{"compound": "anti-Ruddlesden–Popper Ca4As2O", "space_group": "I4/mmm", "system": "(100) surface, 9.0 Å film", "method": "r²SCAN+rVV10", "surface energy [J/m²]": 1.05}
{"compound": "CdMg3F8", "space_group": "C2/m", "system": "O substituting for F (site 3 of 3), 12.5% O", "method": "r2SCAN", "remark": "doubtful", "largest spin moment on one atom [μB]": 0.753}
{"compound": "trigonal MgCd₂PAs", "space_group": "No. 156", "system": "neutral magnesium vacancy (V_Mg), supercell of 30 atoms", "method": "PBEsol", "net spin moment of the cell [μB]": 0.000, "largest spin moment on one atom [μB]": 0.000}
{"compound": "rhombohedral WS₂", "system": "sheet, layer number N = 1", "method": "HSE06", "calculated smallest direct gap [eV]": 2.417, "lab value": "bulk WS2 (3R, R3m): smallest direct gap = 2.06 eV (77 K, A exciton transition energy, exciton binding not added)"}
{"compound": "monoclinic ordered RuGe₀.₅Si₀.₅", "space_group": "No. 4", "method": "PBE", "remark": "doubtful: the gap is so narrow that the bands may be crossed or inverted", "calculated smallest direct gap [eV]": 0.268, "lab value": "RuGe0.5Si0.5 (alloy, P213): band gap = 0.2 eV (electrical transport)"}
{"compound": "orthorhombic ordered Mg₀.₈Zn₀.₂O (001) surface", "space_group": "No. 71", "system": "22.1 Å thick layer", "method": "LDA", "surface energy [J/m²]": 2.54}
{"compound": "CrBr3", "space_group": "R-3", "system": "sheet, 3 layers", "method": "rev-vdW-DF2", "calculated band gap [eV]": 1.38, "lab value": "bulk CrBr3 (R-3): optical gap = 1.48 eV (1.6 K, photoluminescence)"}
{"compound": "tetragonal AgSbSe₂", "space_group": "No. 123", "method": "LDA", "calculated band gap [eV]": 0.00, "lab value": "AgSbSe2 (Fm-3m): band gap = 0.58 eV (298 K)"}
{"compound": "cristobalite-like BPO₄", "system": "germanium-for-boron substitution (Ge_B), site fraction 1/5", "method": "vdW-DF-cx", "net spin moment of the cell [μB]": 1, "largest spin moment on one atom [μB]": 0.316}
{"compound": "Al4In2P2As3Sb", "space_group": "Cm", "method": "PBE", "remark": "doubtful: it includes the strain energy of another functional's geometry", "formation energy [eV per atom]": -0.37}
{"compound": "rock-salt ZnO", "space_group": "Fm-3m", "method": "PBE", "remark": "doubtful", "lattice constant a [Å]": 4.329, "lab value": "a = 4.28 Å (rock salt, high-pressure allotrope)"}
{"compound": "CuPt-ordered GaP₀.₅As₀.₅", "system": "neutral arsenic-on-phosphorus antisite defect (As_P), supercell of 28 atoms", "method": "HSE06@PBE", "calculated widest gap near the Fermi level [eV]": 0.966, "calculated gap between filled and empty levels [eV]": 0.966, "lab value": "undoped GaP0.5As0.5 (alloy, F-43m): band gap = 2.0 eV (300 K)"}